Calculated properties

formula; symmetry; system; theory; remark; result; measured
C₅H₅Cl₃Ti; #11; P = 0.5 GPa; rVV10; doubtful; mean electron effective mass 3.97 m_e; -
Hf₅TiC₂N₄; #12; (001) biaxial strain, ε = +1.5%; LAK; -; density of states within about 0.4 eV of the Fermi level 0.275 states/eV per atom; -
BaSrMnZn2As2O2; I4mm; +0.5% biaxial strain in the (001) plane; DFT-HSE06; -; largest spin moment on one atom 4.465 μB; -
V₂Mn₄GeSi; #123; P4/mmm-ordered, unlike-pair fraction 67%; DFT-r2SCAN; doubtful; "lattice constant a 3.958 Å; lattice constant c 5.896 Å; density 7.591 g/cm³; mean distance to the nearest neighbour 2.457 Å"; -
AgC2N3; Cmcm; +1% uniaxial strain along [001]; TASK; -; calculated smallest direct gap 4.322 eV; -
Y₃Zn₄Al₂; #12; -; PET-OMat-S (machine-learned potential); -; "shear modulus (Hill average) 47.37 GPa; Young's modulus (Hill average) 115.8 GPa; Poisson's ratio (Hill average) 0.223; longitudinal speed of sound in a polycrystal 5.055 km/s; transverse speed of sound in a polycrystal 3.020 km/s; elastic Debye temperature 362.5 K"; -
Cu₄CdHgBr₈; #38; -; DFT-PBEsol; -; "transverse speed of sound in a polycrystal 1.175 km/s; elastic Debye temperature 131.9 K"; -
CoN; Fm-3m; -; WC; -; net magnetic moment 0.09 μB/atom; -
SnGe3Te4; R-3m; -; SevenNet-0 (machine-learned potential); -; formation energy -0.16 eV/atom; -
Hf₄ZnIn₃; #139; -; PET-OMat-S (machine-learned potential); -; volume 20.8 Å³/atom; -
Fe₄IrGa₅; #123; -; rSCAN; doubtful: it includes the strain energy of another functional's geometry; formation energy 0.01 eV/atom; -
Ti5Pt4Au; P4/mmm; -; PET-OMat-S (machine-learned potential); without LO-TO splitting; highest zone-center phonon frequency 273 cm-1; -
HfSb; #160; -; SCAN; -; calculated band gap 0.00 eV; -
Ge3SeTe2; P3m1; -; DFT-r2SCAN; -; "lattice constant a 4.103 Å; lattice constant c 10.87 Å; density 5.787 g/cm³; mean distance to the nearest neighbour 2.756 Å"; -
FeCoPtNi; P2/m; -; DFT-r2SCAN; -; net magnetic moment 1.46 μB/atom; FeCoPtNi (alloy, Fm-3m): saturation moment per atom = 1.452 μB (50 K, isothermal magnetization)
PtCo₃Ge₂; #187; -; N12; -; net magnetic moment 0.21 μB/atom; -
Rb₂TaBr₆; #225; -; WC; -; volume 31.3 Å³/atom; -
MnAl₂TiO₆; #146; -; DFT-PBEsol; not the ground state; lowest optical phonon at the zone centre (negative if imaginary) 164.7 cm⁻¹; -
Cs2InBiI6; Fm-3m; -; DFT-r2SCAN; -; volume 49.7 Å³/atom; -
Ti₃TaSn₂; #164; -; DFT-PBEsol; -; formation energy -0.36 eV/atom; -
ReWS₃Se; #156; -; r²SCAN-L; -; net magnetic moment 0.14 μB/atom; -
2H-AgAlO₂; -; strained +1.2% in shear between [112̄0] and [11̄00]; WC; doubtful; hole mass (harmonic mean over directions) 2.664 m_e; -
CrVO4-type PVO4; Cmcm; spins up-down-up-down; DFT-HSE06; -; largest spin moment on one atom 1.867 μB; PVO4 (Cmcm): ordered moment = 0.8 μB (for V, 2 K, neutron powder diffraction)
TiCoAl₂; #123; -; MACE-MPA-0 (machine-learned potential); -; "elastic constant C44 130.7 GPa; Poisson's ratio (Hill average) 0.266; longitudinal speed of sound in a polycrystal 7.379 km/s; transverse speed of sound in a polycrystal 4.170 km/s; elastic Debye temperature 573.0 K"; -
Mo2Mn; I4/mmm; on the lattice of Nb2Mn; OFR2; -; calculated band gap 0.00 eV; -
SiP2O7; P63/m; -; DFT-PBEsol; -; static dielectric constant 6.0; -
TiMnFe₄; #216; -; SevenNet-0 (machine-learned potential); -; "shear modulus (Hill average) 54.62 GPa; Young's modulus (Hill average) 139.8 GPa; elastic constant C11 161.1 GPa; elastic constant C12 77.76 GPa; elastic constant C44 65.45 GPa; Poisson's ratio (Hill average) 0.279"; -
CrGaBr₂F; #123; alternating spin-up and spin-down (100) planes; DFT-PBEsol; -; net magnetic moment 0.00 μB/atom; -
Ti₃Co₅Al₂; #123; -; SevenNet-0 (machine-learned potential); -; formation energy -0.56 eV/atom; -
Ba2Al2O5; P4/mmm; at 5 GPa; rigid-ion Morse (force field); -; volume 12.9 Å³/atom; -
La₃BiSe₂; #164; (0001) in-plane biaxial strain of +1.5%, no out-of-plane cell relaxation; PET-OMAD-S (machine-learned potential); -; "energy relative to the unstrained cell 5.371 meV/atom; mean in-plane stress, positive in tension 1.803 GPa"; -
Cs₂HfO₃; #14; -; DFT-PBEsol; -; lowest optical phonon at the zone centre (negative if imaginary) 16.01 cm⁻¹; -